Simulation summary

According to hybrid DFT (HSE06), NiO (space group Fm$\bar{3}$m) has a cell volume per atom of 9 Å³ per atom. In the lab, NiO (Fm-3m) shows a volume of 9.12 Å³/atom (diffraction). At the HSEsol level, (NO2)Zr2(PO4)F6 (space group I41md) shows a cell volume per atom of 21 Å³ per atom. At the DFT (r2SCAN) level, MnAs (space group R-3m) shows a cell volume per atom of 18 Å³ per atom. In experiments on MnAs (Pnma), the volume is 16.73 Å³/atom (diffraction). At the DFT (r2SCAN) level, Ti$_{3}$CrC (space group C2) shows a cell volume per atom of 14 Å³ per atom. According to r²SCAN+rVV10, Sb$_{2}$Te$_{3}$ (space group Pnma) has a cell volume per atom of 34 Å³ per atom. In the lab, Sb2Te3 (R-3m) shows a volume of 31.97 Å³/atom (302 K, diffraction). At the r²SCAN+rVV10 level, Sn2MoO4 (space group Pbcn) shows a cell volume per atom of 15 Å³ per atom. At the hybrid DFT (HSE06) level, Co$_{4}$MnO$_{8}$ (space group P2$_{1}$/c) shows a cell volume per atom of 8 Å³ per atom. According to DFT (r2SCAN), Zr2WN4 (space group Fd-3m) has a cell volume per atom of 13 Å³ per atom. At the DFT (r2SCAN) level, CuIn$_{2}$WO$_{4}$ (space group P$\bar{1}$) shows a cell volume per atom of 16 Å³ per atom. According to r²SCAN+rVV10, BiInWSe$_{5}$ (space group Pca2$_{1}$) has a cell volume per atom of 26 Å³ per atom. At the r²SCAN+U level, Mn$_{3}$MoO$_{6}$ (space group Ia$\bar{3}$) shows a cell volume per atom of 11 Å³ per atom. According to r²SCAN+rVV10, HgNbSe$_{3}$ (space group P1) has a cell volume per atom of 26 Å³ per atom.